## MnS2 in R-3m, +1.2% biaxial strain in the (0001) plane
rVV10 results
average DOS within approximately ±0.2 eV of the Fermi level: 0.223 states/eV per atom
average Fermi velocity: 1.900 10⁵ m/s
near-EF spin polarization: -25.14 %
max. atomic spin moment ms: 2.881 μ_B
strain energy per atom: 1.760 meV atom⁻¹
average in-plane stress (tensile positive): 1.302 GPa
experiment: unstrained MnS2 (pyrite, Pa-3): ordered moment 5 μB (for Mn)

## MgPt2Si2 in #12
rev-vdW-DF2 results
average DOS within approximately ±0.2 eV of the Fermi level: 0.290 states/eV per atom

## SrLaPd2Sb2 in #164
HSE12s results
average DOS within approximately ±0.2 eV of the Fermi level: 0.253 states/eV per atom

## Zr2RuN3 in #164
LAK results
average DOS within approximately ±0.2 eV of the Fermi level: 0.342 states/eV per atom

## ScAgGaSn in Pmmm
vdW-DF2 results
average DOS within approximately ±0.2 eV of the Fermi level: 0.475 states/eV per atom
average Fermi velocity: 6.327 10⁵ m/s
direction-averaged Drude plasma frequency: 5.272 eV
mean ρ0 × λ over crystal directions: 13.40 10⁻¹⁶ Ω m²

## MgLa2 in #63, -0.5% biaxial strain in the (001) plane
AM05 results
average DOS within approximately ±0.2 eV of the Fermi level: 1.159 states/eV per atom

## Ti5Te in Cmmm, at 4 GPa
HSE06 results
average DOS within approximately ±0.2 eV of the Fermi level: 0.677 states/eV per atom

## BaMgZn2 in #225
PBEsol results
average DOS within approximately ±0.2 eV of the Fermi level: 0.614 states/eV per atom
average Fermi velocity: 4.119 10⁵ m/s
Hill-averaged shear modulus GH: 11.24 GPa
polycrystalline Young's modulus (Hill): 30.48 GPa
elastic modulus C11: 55.12 GPa
elastic modulus C12: 25.28 GPa

## Pb5C4Ge in #119
r²SCAN+rVV10 results
average DOS within approximately ±0.2 eV of the Fermi level: 0.133 states/eV per atom

## Y2Ga in I4/mmm
PBEsol+SOC results
average DOS within approximately ±0.2 eV of the Fermi level: 0.881 states/eV per atom
average Fermi velocity: 2.781 10⁵ m/s

## PdIn2 in I4/mcm, -0.8% biaxial strain in the (100) plane
LDA results
average DOS within approximately ±0.2 eV of the Fermi level: 0.383 states/eV per atom

## YNi2In4 in I4/mmm
HISS results
average DOS within approximately ±0.2 eV of the Fermi level: 0.347 states/eV per atom

## CdSnZn2Te4 in #12, +3% biaxial strain in the (010) plane, other dimensions held
HSE06 results
average DOS within approximately ±0.2 eV of the Fermi level: 0.122 states/eV per atom
strain energy per atom: 16.86 meV atom⁻¹
average in-plane stress (tensile positive): 3.125 GPa

## Al4N3Sb in #156, at 3 GPa
HSE06 results
average DOS within approximately ±0.2 eV of the Fermi level: 0.124 states/eV per atom

## SrPdRhGe2 in #119, on the lattice of CaPdRhGe2
PBEsol results
average DOS within approximately ±0.2 eV of the Fermi level: 0.626 states/eV per atom
direction-averaged Drude plasma frequency: 4.136 eV
free-carrier plasma energy in the ab plane: 3.987 eV
ωp ∥ c: 4.420 eV
mean ρ0 × λ over crystal directions: 13.33 10⁻¹⁶ Ω m²
(ρλ)_ab: 12.47 10⁻¹⁶ Ω m²

## SrCa2Ga3 in P4/mmm
HSE06 results
remark: doubtful
average DOS within approximately ±0.2 eV of the Fermi level: 0.441 states/eV per atom

## Sc2SiTe in R3m, on the lattice of Sc2GeTe
HISS results
average DOS within approximately ±0.2 eV of the Fermi level: 0.094 states/eV per atom

## L12 FePd3 in Pm-3m
LDA results
average DOS within approximately ±0.2 eV of the Fermi level: 1.163 states/eV per atom
average Fermi velocity: 2.645 10⁵ m/s
near-EF spin polarization: -54.98 %
max. atomic spin moment ms: 3.112 μ_B
experiment: ordered moment 2.73 μB (AuCu3 type, for Fe, literature value, atomic order possibly incomplete)

## TiPdNiIn in #216
M06-SX results
average DOS within approximately ±0.2 eV of the Fermi level: 0.455 states/eV per atom
average Fermi velocity: 6.909 10⁵ m/s

## Ca2PtInN in P4/mmm
PBEsol+SOC results
average DOS within approximately ±0.2 eV of the Fermi level: 0.661 states/eV per atom

## RuCu in #99
PBEsol results
average DOS within approximately ±0.2 eV of the Fermi level: 0.937 states/eV per atom
Hill-averaged shear modulus GH: 94.75 GPa
polycrystalline Young's modulus (Hill): 249.9 GPa
elastic modulus C11: 368.9 GPa
elastic modulus C12: 146.2 GPa
elastic modulus C13: 201.3 GPa

## LaRhSiN in #129
r2SCAN results
average DOS within approximately ±0.2 eV of the Fermi level: 0.329 states/eV per atom

## D03 Fe3Ge, +2.4% uniaxial strain along [111], other dimensions held
HSE06 results
average DOS within approximately ±0.2 eV of the Fermi level: 0.436 states/eV per atom
near-EF spin polarization: -50.43 %
max. atomic spin moment ms: 3.005 μ_B
strain energy per atom: -15.05 meV atom⁻¹
uniaxial stress σ (positive in tension): -0.983 GPa
experiment: unstrained Fe3Ge (Pm-3m): ordered moment 2.2 μB (for Fe, magnetization and Mossbauer spectroscopy)

## CaIrGe2 in #166, on the lattice of SrIrGe2
optB86b-vdW+U results
average DOS within approximately ±0.2 eV of the Fermi level: 0.631 states/eV per atom
average Fermi velocity: 4.078 10⁵ m/s

## CaYAuAg in #216
PBEsol results
average DOS within approximately ±0.2 eV of the Fermi level: 0.671 states/eV per atom
average Fermi velocity: 5.784 10⁵ m/s
Hill-averaged shear modulus GH: 28.46 GPa
polycrystalline Young's modulus (Hill): 75.23 GPa
elastic modulus C11: 99.11 GPa
elastic modulus C12: 55.87 GPa

## Sc5N4 in #166
rev-vdW-DF2 results
average DOS within approximately ±0.2 eV of the Fermi level: 0.293 states/eV per atom

## MgZrNi2 in P4/mmm
PBEsol results
average DOS within approximately ±0.2 eV of the Fermi level: 0.659 states/eV per atom
average Fermi velocity: 4.667 10⁵ m/s
Hill-averaged shear modulus GH: 45.53 GPa
polycrystalline Young's modulus (Hill): 118.0 GPa
elastic modulus C11: 147.8 GPa
elastic modulus C12: 88.82 GPa

## Ti2TaNbGe2 in #115, on the lattice of Sc2TaNbGe2
MS1 results
average DOS within approximately ±0.2 eV of the Fermi level: 0.611 states/eV per atom

## Nb3Ru2Mo2 in #166
HSE06 results
average DOS within approximately ±0.2 eV of the Fermi level: 0.678 states/eV per atom

## Nb4Mo3Ru in #47
WC results
average DOS within approximately ±0.2 eV of the Fermi level: 0.594 states/eV per atom

## CoPdAg2In in #156
LDA results
average DOS within approximately ±0.2 eV of the Fermi level: 1.353 states/eV per atom
near-EF spin polarization: -71.65 %
max. atomic spin moment ms: 1.743 μ_B

## Zr2TiAu in #123, +1.6% biaxial strain in the (100) plane, other dimensions held
PBEsol results
average DOS within approximately ±0.2 eV of the Fermi level: 0.911 states/eV per atom
average Fermi velocity: 2.493 10⁵ m/s
strain energy per atom: 8.399 meV atom⁻¹
average in-plane stress (tensile positive): 4.199 GPa